Simulation summary

Al4PAs2Sb (space group P3m1)
functional: DFT-PBE
bulk modulus: 64 GPa

iron diboride (space group No. 62), +2% biaxial strain in the (010) plane
functional: DFT-PBEsol
volume: 7 Å³/atom
lab value: unstrained FeB2 (P6/mmm): volume 8.12 Å³/atom (diffraction)

Ba2ZrPbO6 (space group No. 225), +1% biaxial strain in the (111) plane
functional: DFT-PBEsol
volume: 15 Å³/atom

Zr2HfS6 (space group No. 164)
functional: SevenNet-0 (machine-learned potential)
remark: without LO-TO splitting
highest zone-center phonon: 269 cm-1

gold(I) iodide (space group No. 138)
functional: DFT (LDA)
calculated smallest direct gap: 1.493 eV

Zr2SSe3 (space group No. 156)
functional: GFN1-xTB (tight binding)
remark: doubtful: it relaxed to a cell whose proportions differ from the given one's by over 8%
volume: 24 Å³/atom

GaAl2Sb3 (space group No. 156)
functional: HSE06@PBE
calculated smallest direct gap: 1.168 eV

AlIn2GaO6 (space group No. 146), -4.5% biaxial strain in the (0001) plane, other dimensions held
functional: DFT-PBE
energy relative to the unstrained cell: 74.02 meV/atom
mean in-plane stress, positive in tension: -25.93 GPa

HfWO4 (space group No. 65)
functional: DFT (LDA)
remark: doubtful: it includes the strain energy of another functional's geometry
formation energy: -2.9 eV/atom

germanium selenide, 2D form
functional: DFT-PBEsol
ionization potential: 4.3 eV

GeSi2N4 (space group No. 160), +1.2% uniaxial strain along [1-100]
functional: GFN1-xTB (tight binding)
remark: doubtful
hole mass (harmonic mean over directions): 2.994 m_e

Ge3Si2C (space group P3m1), -0.5% biaxial strain in the (0001) plane
functional: DFT-PBE
density of states within about 0.2 eV of the Fermi level: 0.084 states/eV per atom

MnFeCo (space group No. 156)
functional: DFT (LDA)
density of states within about 0.2 eV of the Fermi level: 1.382 states/eV per atom
mean Fermi velocity: 2.943 10⁵ m/s

3R-molybdenum disulphide (space group No. 160), +2.25% biaxial strain in the (0001) plane
functional: DFT (LDA)
volume: 17 Å³/atom
lab value: unstrained MoS2 (R3m): volume 17.61 Å³/atom (diffraction)

Cs2S3 (space group Cmc21), +1.8% shear strain between [010] and [001]
functional: DFT-r2SCAN
electron effective mass: 0.68 m_e

NiAsSe (space group No. 71)
functional: PET-OMat-S (machine-learned potential)
remark: doubtful: it relaxed to a cell whose proportions differ from the given one's by over 8%
lowest optical phonon at the zone centre (negative if imaginary): -27.07 cm⁻¹

Cd2SeTe (space group No. 160), -3.6% biaxial strain in the (0001) plane, other dimensions held
functional: DFT-PBEsol
remark: doubtful: the gap is so narrow that the bands may be crossed or inverted
calculated band gap: 0.1 eV

Pb2HfTiO6 (space group No. 123), at 10 GPa
functional: DFT-PBE
volume: 13 Å³/atom

rhodium metal
functional: SevenNet-l3i5 (machine-learned potential)
longitudinal speed of sound in a polycrystal: 5.808 km/s
transverse speed of sound in a polycrystal: 2.917 km/s
elastic Debye temperature: 401.8 K
lab value: longitudinal speed of sound 6190 m/s (fcc, 293 K), transverse speed of sound 3470 m/s, Debye temperature 480 K (low-temperature value)

MnFe5 (space group P-3m1), -1.5% biaxial strain in the (0001) plane
functional: DFT (LDA)
density of states within about 0.2 eV of the Fermi level: 1.283 states/eV per atom
spin polarisation near the Fermi level: 44.91 %
largest spin moment on one atom: 2.000 μB

Li2Pt5Zn5 (space group No. 35)
functional: DFT-r2SCAN
density of states within about 0.4 eV of the Fermi level: 0.320 states/eV per atom

ScMnNi4In2 (space group R-3m), +1.5% biaxial strain in the (0001) plane
functional: MACE-MPA-0 (machine-learned potential)
volume: 15 Å³/atom

RuNi2Si6 (space group No. 139)
functional: RPBE
volume: 14 Å³/atom

CoPt4Ni3Si8 (space group Pm)
functional: PET-OMat-S (machine-learned potential)
formation energy: -0.6 eV/atom

LuBa2Cu3O6 (space group No. 123), -2.4% biaxial strain in the (001) plane
functional: DFT-r2SCAN
volume: 14 Å³/atom
lab value: unstrained LuBa2Cu3O6 (P4/mmm): volume 14.55 Å³/atom (diffraction)

Al2PAs (space group P3m1)
functional: DFT (LDA)
formation energy: -0.5 eV/atom

Li2MnF4 (space group No. 65), +2% biaxial strain in the (001) plane, other dimensions held
functional: PBE+U
magnetic moment: 0.7 μB/atom

HfTi2CN2 (space group No. 107)
functional: MACE-MPA-0 (machine-learned potential)
remark: without LO-TO splitting
highest zone-center phonon: 633 cm-1

VCuI2H (space group P2/m), on the lattice of VCuI2F
functional: DFT (LDA)
magnetic moment: 0.0 μB/atom

Cd2STe (space group No. 160), +3% uniaxial strain along [1-100]
functional: PET-MAD-S 1.6+D3(BJ) (machine-learned potential)
volume: 30 Å³/atom

LiAsSe2 (space group No. 12), started as C2/m
functional: GW (G₀W₀@PBEsol)
remark: doubtful: the step to a band edge, which was taken from another method's bands, may not hold here
calculated smallest direct gap: 0.225 eV
lab value: LiAsSe2 (Cc): band gap 1.11 eV (powder)

GaS, sheet
functional: PBE+D4
electron affinity: 3.8 eV